DFT results

SbTiO3 (space group R3m); AM05 (remark: doubtful: it includes the strain energy of another functional's geometry); formation enthalpy: -2.03 eV atom⁻¹
InGaTe3 (space group R32); GGA-PBEsol; formation enthalpy: -0.15 eV atom⁻¹
Ti4VCN4 (space group R3m); GGA-PBE; formation enthalpy: -1.46 eV atom⁻¹
zinc-blende ZnS (space group F-43m); GGA-PBE; formation enthalpy: -0.80 eV atom⁻¹ [expt.: formation enthalpy -206.1 kJ/mol, or -1.068 eV/atom]
TcMn2Ga2Al10 (space group Cm); GGA-PBE; formation enthalpy: -0.22 eV atom⁻¹
LaYIn2O6 (space group P3m1); WC (remark: doubtful: it includes the strain energy of another functional's geometry); formation enthalpy: -2.54 eV atom⁻¹
GaBP2 (space group P3m1); PET-MAD-S 1.6 (machine-learned potential); formation enthalpy: -0.23 eV atom⁻¹
Pd5Ni3 (space group Cmm2); PET-OMat-S (machine-learned potential); formation enthalpy: 0.03 eV atom⁻¹
Al2GaAs3 (space group Imm2); GGA-PBE; formation enthalpy: -0.46 eV atom⁻¹
tellurium(II) chloride (TeCl2) (space group P42/mnm); DFT-LDA; formation enthalpy: -0.38 eV atom⁻¹
CsLuTi2O6 (space group Amm2); MACE-MPA-0 (machine-learned potential); formation enthalpy: -3.01 eV atom⁻¹
NbMoO5 (space group I4mm); revPBE; formation enthalpy: -2.07 eV atom⁻¹
Ni2V2N (space group P4/mmm); r²SCAN; formation enthalpy: -0.41 eV atom⁻¹
RhRuAl2 (space group P4/mmm); WC (remark: doubtful: it includes the strain energy of another functional's geometry); formation enthalpy: -0.90 eV atom⁻¹
IrNiCu4Ga4 (space group P4mm); GGA-PBEsol; formation enthalpy: -0.12 eV atom⁻¹
Y3Sc2InN6 (space group P3m1); r²SCAN; formation enthalpy: -1.66 eV atom⁻¹